{"formula": "NiInZrS3", "sg": "P-1", "xc": "r2SCAN", "shortest Ni–S bond length [Å]": 2.25, "shortest Zr–S bond length [Å]": 2.56, "shortest In–S bond length [Å]": 2.96}
{"formula": "monoclinic Ti₂S₃ (dititanium trisulfide)", "sg": "Cc", "xc": "r2SCAN", "C46 [GPa]": 0.4}
{"formula": "cubic ordered Hf₀.₅Ti₀.₅W₂", "sg": "F4̄3m", "xc": "r2SCAN", "unscreened Drude plasma energy [eV]": 4.61, "position of the lowest plasmon resonance [eV]": 20.92, "absorptance averaged over the solar spectrum in the opaque limit [%]": 41, "VLT (10 nm film) [%]": 13, "mean imaginary part of the interband dielectric function from 800 to 2500 nm": 27}
{"formula": "fresnoite-type K₂V₃O₈", "xc": "r²SCAN+U", "hydrostatic pressure coefficient of the energy gap [meV/GPa]": -31.0, "calculated derivative of the band gap with respect to ln V [eV]": 0.93, "calculated slope of the minimum direct gap vs. ln(V/V0) [eV]": 0.96, "logarithmic derivative of the magnetic moment with respect to volume": 0.08, "bulk modulus of elasticity [GPa]": 30.1}
{"formula": "tetragonal Pr₃Si₂", "sg": "P4/mbm", "xc": "r2SCAN", "unscreened Drude plasma energy [eV]": 2.17, "position of the lowest plasmon resonance [eV]": 13.35, "absorptance averaged over the solar spectrum in the opaque limit [%]": 49, "VLT (10 nm film) [%]": 32, "spectral width of the indefinite-permittivity range [eV]": 0.00, "mean imaginary part of the interband dielectric function from 800 to 2500 nm": 33}
{"formula": "CoMn3O8", "sg": "P63mc", "xc": "r²SCAN+U shifted to the HSE06 gap", "calculated absorption onset energy minus bandgap [eV]": 0.07, "photon energy hν at the 10 per micron onset of direct absorption [eV]": 2.80, "linear absorption coefficient (direct transitions, 589 nm) [per μm]": 0.00, "limiting efficiency of a 0.5-micrometre-thick solar cell based on the direct absorption spectrum [%]": 14.0}
{"formula": "La3Cu4Ge4", "sg": "Immm", "xc": "r2SCAN", "imaginary part of the interband dielectric function at 0.5 eV": 43, "imaginary part of the interband dielectric function at 0.75 eV": 32, "imaginary part of the interband dielectric function at 1 eV": 24, "imaginary part of the interband dielectric function at 1.25 eV": 20, "imaginary part of the interband dielectric function at 1.5 eV": 17, "imaginary part of the interband dielectric function at 2 eV": 14}
{"formula": "monoclinic La₆Ni₂Rh", "sg": "P2₁/c", "xc": "r2SCAN", "average volume per atom [Å³/atom]": 29.8}
{"formula": "KPdAsS4", "sg": "I4/mcm", "xc": "HSE06", "calculated bandgap energy [eV]": 2.49}
{"formula": "orthorhombic Sr₂CuGe₃", "sg": "Fmmm", "xc": "r2SCAN", "C44 [GPa]": 34.8, "C55 [GPa]": 57.3, "C66 [GPa]": 34.8}
{"formula": "monoclinic V₂O₄F", "sg": "Cc", "xc": "r²SCAN+U", "ΔHf [eV atom⁻¹]": -2.44}
{"formula": "KPdF6", "sg": "R-3m", "xc": "r2SCAN", "Re(ε) at 633 nm": 1.4, "imaginary part of the dielectric function at 633 nm": 1.7}
{"formula": "SrRhIrGa2", "sg": "P4/nmm", "xc": "r2SCAN", "bulk modulus B [GPa]": 116}
{"formula": "trigonal K₃U₂NpO₉", "sg": "P3̄m1", "xc": "r²SCAN+U", "number of electrons in occupied 6d states per Np atom": 1.6, "neptunium 6d band centre (filled states only, valence band top at zero) [eV]": -3.84, "number of electrons in occupied 5f states per Np atom": 3.6, "neptunium 5f band centre (filled states only, valence band top at zero) [eV]": -1.71, "number of electrons in occupied 2p states per O atom": 4.7, "oxygen 2p band centre (filled states only, valence band top at zero) [eV]": -2.89}
{"formula": "orthorhombic Sc₆CoPt₅", "sg": "Cmmm", "xc": "r2SCAN", "ΔHf [eV atom⁻¹]": -1.16}
{"formula": "monoclinic K₂Au₂P₂Se₆", "sg": "C2/m", "xc": "r²SCAN+rVV10", "ΔHf [eV atom⁻¹]": -0.55}
{"formula": "tetragonal Hf₂Co₂Ag", "sg": "P4/mbm", "xc": "r2SCAN", "Co quadrupolar coupling constant CQ (absolute value) [MHz]": 30.5, "highest zero-field quadrupole resonance frequency of the Co nuclei [MHz]": 6.40, "Vzz at the Ag nucleus [×10²¹ V/m²]": 14.6, "(Vxx − Vyy)/Vzz at the Ag site": 0.00}
{"formula": "trigonal Tl₃Mg₂NiF₉", "sg": "P3̄m1", "xc": "r²SCAN+U", "magnetic moment per atom [μ_B/atom]": 0.00}
{"formula": "orthorhombic CsRuTeO₆", "sg": "Imma", "xc": "r2SCAN", "hole effective mass along [001] [m_0]": 3.4, "hole effective mass along the a axis [m_0]": 3.4, "b-axis hole effective mass [m_0]": 8.5}
{"formula": "trigonal AcZrSbO₆", "sg": "P3̄1c", "xc": "r2SCAN", "average QTAIM atomic volume of Ac [Å3]": 23.0, "average QTAIM atomic volume of Zr [Å3]": 10.2, "average QTAIM atomic volume of Sb [Å3]": 8.9, "average QTAIM atomic volume of O [Å3]": 15.8}
{"formula": "CrSbS", "sg": "P213", "xc": "r2SCAN", "magnetization [T]": 0.58}
{"formula": "monoclinic Ni(H₂PO₂)₂·6H₂O", "sg": "C2/c", "xc": "HSE06", "calculated bandgap energy [eV]": 6.28}
{"formula": "Zr3NiRhPdAl3", "sg": "P-6", "xc": "r2SCAN", "reflectance at 450 nm [%]": 53, "reflectance at 550 nm [%]": 59, "reflectance at 633 nm [%]": 57, "reflectance at 650 nm [%]": 56}
{"formula": "BaCu(SeO4)2", "sg": "P-1", "xc": "r2SCAN", "electron DOS effective mass [m_0]": 21, "Nc at room temperature [cm^-3]": 2.5e+21, "E(next same-spin CB) − E(lowest CB) [eV]": 1.70, "hole effective mass [m_0]": 26, "density of states effective mass of holes [m_0]": 14, "effective density of states for holes at room temperature [cm^-3]": 1.4e+21}
{"formula": "monoclinic Lu₂Ti₄O₁₁", "sg": "C2/c", "xc": "r2SCAN", "B/G ratio": 2.42, "longitudinal acoustic velocity [km s⁻¹]": 6.59, "S-wave velocity VS [km s⁻¹]": 3.40, "mean acoustic wave velocity [km s⁻¹]": 3.81, "Debye temperature TD [K]": 501, "glass limit of κ_lat [W/mK]": 1.5}
{"formula": "monoclinic Na₃Cu(NO₃)(P₂O₇)·3H₂O", "sg": "P2₁/m", "observed": "volume = 10.88 Å³/atom (150 K, diffraction)", "xc": "r²SCAN+U", "average volume per atom [Å³/atom]": 10.8}
{"formula": "trigonal K₃Li₂AlF₉", "sg": "P3̄m1", "xc": "r2SCAN", "abs. cross section per particle volume (small sphere in water, 400–700 nm) [μm²/μm³]": 0.21, "abs. cross section per particle volume (small sphere in water, 700–1350 nm) [μm²/μm³]": 8.6}
{"formula": "orthorhombic CaAl₄O₇ (monocalcium dialuminate)", "sg": "Pmn2₁", "xc": "HSE06", "calculated direct gap Eg^dir [eV]": 5.83, "calculated band gap in the presence of spin-orbit coupling [eV]": 5.56}
{"formula": "monoclinic AlAs₃S₅Cl₄", "sg": "P2₁/m", "xc": "r²SCAN+rVV10", "electron DOS effective mass [m_0]": 5.2, "Nc at room temperature [cm^-3]": 3e+20, "gap to the next-higher conduction band [eV]": 0.00, "hole effective mass [m_0]": 4.8, "density of states effective mass of holes [m_0]": 7.0, "effective density of states for holes at room temperature [cm^-3]": 4.6e+20}
{"formula": "cubic Y₃Au₃Sb₄", "sg": "I4̄3d", "xc": "r2SCAN", "calculated direct gap Eg^dir [eV]": 0.89, "calculated band gap in the presence of spin-orbit coupling [eV]": 0.72}
{"formula": "ZnMo2O4", "sg": "P1", "xc": "HSE06", "calculated direct gap Eg^dir [eV]": 2.47}
{"formula": "monoclinic Ti₃Ni₂Pd₂As₄", "sg": "Pm", "xc": "r2SCAN", "shortest Ni–As bond length [Å]": 2.33, "shortest Pd–As bond length [Å]": 2.43, "shortest Ti–As bond length [Å]": 2.48}